With DFT (r2SCAN), we obtain for K₂PtF₆ (potassium hexafluoroplatinate) [P3̄m1, trigonal] a volume of 15 Å³/atom. As measured, it has a volume of 14.81 Å³/atom (diffraction). With DFT-PBEsol, we obtain for BiSbTe [Pnma, orthorhombic] (in the BiAsTe lattice) a bulk modulus of 65 GPa. Calculations on Sn₂GePb [P6̄m2, hexagonal] (biaxially strained by +1.6% in the (101̄0) plane) with SCAN+rVV10 yield a density of states within about 0.2 eV of the Fermi level of 0.184 states/eV per atom. Calculations on Ba₂BiSbO₆ [Cm, monoclinic] with DFT (r2SCAN) yield a lattice constant a of 10.39 Å, a lattice constant b of 6.023 Å, a lattice constant c of 10.73 Å, a density of 7.329 g/cm³, a mean distance to the nearest neighbour of 2.180 Å and a β of the conventional cell of 108.8 °. Calculations on WF5 [C2/m] with EV93 yield a density of states within about 0.4 eV of the Fermi level of 0.824 states/eV per atom. With r2SCAN+rVV10, we obtain for C₁₆H₂₂Br₆F₂N₂Si [P1̄, triclinic] a formation energy of -0.4 eV/atom. With DFT (r2SCAN), we obtain for Li₄CuCl₅ [R3m, rhombohedral] a volume of 20 Å³/atom. With DFT-PBEsol, we obtain for HgPb₃Se₂Te₂ [Cmmm, orthorhombic] (under biaxial strain of +2.4% in the (010) plane, other dimensions fixed) (remark: doubtful) an energy relative to the unstrained cell of 14.04 meV/atom.